Calculated properties

vdW-DF-C09 predicts that B3GaN2Sb2 (space group R3m) has a density of states within about 0.2 eV of the Fermi level of 0.121 states/eV per atom.
LDA gives Ga2Ge2O5 (space group P-3m1) (at 1.5 gigapascals) a mean electron mass of 0.95 m_e.
PBEsol gives BaO6PbTi2 (space group P4/mmm) a volume of 12.3 Å³/atom.
r2SCAN gives N2NbTi (space group Pmm2) a density of 6.789 g/cm³, a mean distance to the nearest neighbour of 2.179 Å, a lattice constant a of 2.785 Å, a lattice constant b of 2.921 Å, a lattice constant c of 5.074 Å and a mean distance from the Nb site to its 6 nearest neighbours of 2.203 Å.
LDA gives AlLiO6Ti2 (space group Pmm2) (at 9 gigapascals) (remark: doubtful) a hole mass (harmonic mean over directions) of 1.409 m_e.
PBEsol predicts that As4Ga4ScTa2Y (space group C222) (+1% axial strain in the [100] direction) has a lattice constant a of 8.921 Å, a lattice constant b of 9.051 Å, a lattice constant c of 5.143 Å, a density of 8.592 g/cm³, a mean distance to the nearest neighbour of 2.685 Å and a shortest distance from Y to its first shell of neighbours of 2.765 Å.
PBE predicts that KLaSn2O6 (space group Amm2) has a density of 6.118 g/cm³, a mean distance to the nearest neighbour of 2.210 Å, a lattice constant a of 8.267 Å, a lattice constant b of 5.795 Å, a lattice constant c of 5.795 Å and a mean distance from the Sn site to its 6 nearest neighbours of 2.071 Å.
HSE06@PBE predicts that a sheet of InGe2SbS5 (+3.6% biaxial strain in its plane) has a calculated smallest direct gap of 1.207 eV.
rev-vdW-DF2 gives TlGaO2 (space group P4mm) a volume of 18.2 Å³/atom.
PET-OMat-S (machine-learned potential) gives Co3NiSi8 (space group I4/mmm) ((001) plane strained biaxially by -2%) an energy relative to the unstrained cell of 6.393 meV/atom and a mean in-plane stress, positive in tension of -3.929 GPa.
PET-OMat-S (machine-learned potential) predicts that Li3Ge2 (space group P4/mbm) has a shear modulus (Hill average) of 18.44 GPa, a Young's modulus (Hill average) of 46.88 GPa, an elastic constant C11 of 48.35 GPa, an elastic constant C12 of 39.32 GPa, an elastic constant C13 of 14.74 GPa and an elastic constant C33 of 72.90 GPa.
PBEsol predicts that Ge2NiPd (space group P2_1/m) has a volume of 14.5 Å³/atom.
PET-MAD-S 1.6+D3(BJ) (machine-learned potential) predicts that As2CdK4 (space group R-3m) has a volume of 37.3 Å³/atom. When it is measured, the volume is 38.42 Å³/atom (diffraction).
PBEsol gives ordered Ta0.4Nb0.6N (space group P-6m2) a lattice constant a of 2.931 Å, a lattice constant c of 14.32 Å, a density of 11.08 g/cm³, a mean distance to the nearest neighbour of 2.214 Å, a shortest distance from Nb to its first shell of neighbours of 2.215 Å and a longest distance from Nb to its first shell of neighbours of 2.222 Å.
PET-MAD-S 1.6 (machine-learned potential) predicts that A-type Lu2O3 (space group P-3m1) (+0.8% uniaxial strain along [0001]) has a volume of 12.7 Å³/atom. Experimentally, unstrained Lu2O3 (I213) has a volume of 14.02 Å³/atom (diffraction).
PBE predicts that Al13Os4 (space group C2/m) (+1.5% uniaxial strain along [100]) has a lattice constant a of 17.98 Å, a lattice constant b of 4.225 Å, a lattice constant c of 7.801 Å, a density of 6.928 g/cm³, a mean distance to the nearest neighbour of 2.574 Å and a shortest distance from Al to its first shell of neighbours of 2.509 Å.
rVV10 predicts that CGeSiSn (space group R3m) has a density of states within about 0.2 eV of the Fermi level of 0.393 states/eV per atom and a mean Fermi velocity of 7.677 10⁵ m/s.
PET-MAD-S 1.6 (machine-learned potential) gives ordered PbSn2Se1.5Te1.5 (space group P2/m) a volume of 30.8 Å³/atom.
MACE-MPA-0 (machine-learned potential) gives CuIn2 (space group Fm-3m) (P = 20 GPa, initial space group I4/mmm) an enthalpy relative to the Fm-3m structure of 0.00 meV/atom.
PBE+D3(BJ) predicts that TlGaS2 (space group P-6m2) has a mean electron mass of 0.09 m_e.
GFN1-xTB (tight binding) predicts that Al2As3Ga (space group I-4m2) has a volume of 22.4 Å³/atom.
r²SCAN+D3(BJ) predicts that AlBNAs (space group P-6m2) has a volume of 16.8 Å³/atom.
HSE06 predicts that LaNbO6Sr2 (space group P4/mmm) has a calculated band gap of 0.00 eV.
MACE-MPA-0 (machine-learned potential) gives pyrochlore Lu2O7Zr2 (space group Fd-3m) a bulk modulus of 166 GPa.